Within TPSS, V2MoC2 (space group R-3m) is found to have an E_f of -0.3 eV per atom. Within DFT-PBEsol, AuBaP (space group I41md) is found to have a V/N of 25 Å³ per atom. AlZr2Sc (space group P4/mmm) was studied in DFT-HSE06 (remark: without LO-TO splitting), where its highest Γ-point phonon frequency equals 245 cm^-1. Measurements on unstrained Si3N4 (cubic spinel, Fd-3m) find a band gap of 4.8 eV (powder, soft X-ray absorption and emission spectroscopy). gamma-Si3N4 (uniaxial strain ∥ [001]: +2.4%, transverse dimensions constant) was studied in DFT-HSE06, where its calculated E_gap equals 4.5 eV. AlTlNP (space group Pmc21) was studied in DFT-PBEsol, where its Voigt–Reuss–Hill shear modulus equals 40.82 GPa, its Young's modulus (Voigt–Reuss–Hill average) equals 107.1 GPa, its Poisson's ratio from the Hill-averaged bulk and shear moduli equals 0.312, its polycrystalline P-wave velocity equals 4.846 km s⁻¹, its polycrystalline transverse sound velocity equals 2.534 km s⁻¹ and its Debye temperature from elastic constants equals 321.8 K. Within PET-MAD-S 1.6 (machine-learned potential), ordered Sn0.25Si0.75 (space group Cm) (cell parameters taken from GeSi3) is found to have a minimum optical phonon frequency ω_min at the Γ point (imaginary modes negative) of 48.13 cm^-1. PbGaSc3 (space group Pm-3m) was studied in DFT (LDA), where its V/N equals 24 Å³ per atom. Within WC, B2 GaCo (space group Pm-3m) is found to have a density of states within about 0.2 eV of the Fermi energy of 0.712 states/eV per atom and a mean Fermi speed of 2.643 10⁵ m/s.